DFT results

| compound | space group | method | theoretical band gap [eV] | expt. |
|---|---|---|---|---|
| Cu2ZnSiTeSe3 | Cm | HSE | 1.3 | - |
| InGaSeS2 | Cmc2_1 | r2SCAN+rVV10 | 1.9 | - |
| Ba4SiBr4 | C2/m | HSE | 0.9 | - |
| CsCrO3F | Cc | HSE06 with spin-orbit coupling | 4.4 | - |
| alpha-zinc orthovanadate | - | HSE | 4.3 | band gap 2.96 eV (powder, UV-vis absorption edge with integrating sphere) |
| CaAg2GeS4 | P-42m | HSE | 1.9 | - |
| InGeSe3 | R-3 | G0W0 with spin-orbit coupling | 1.6 | - |
| strontium tin telluride (SrSn3Te4) | R-3m | HSE | 0.8 | - |
| CrGeS3 | R-3 | HSE | 2.5 | - |
| cesium lanthanum bismuth oxide (Cs3LaBi2O6) | P-3m1 | HSE | 4.0 | - |
| lithium silver germanide (Li3AgGe) | R3m | r2SCAN+rVV10 | 0.0 | - |
| CaSi2O5 | Pbam | DD-RSH-CAM | 9.1 | - |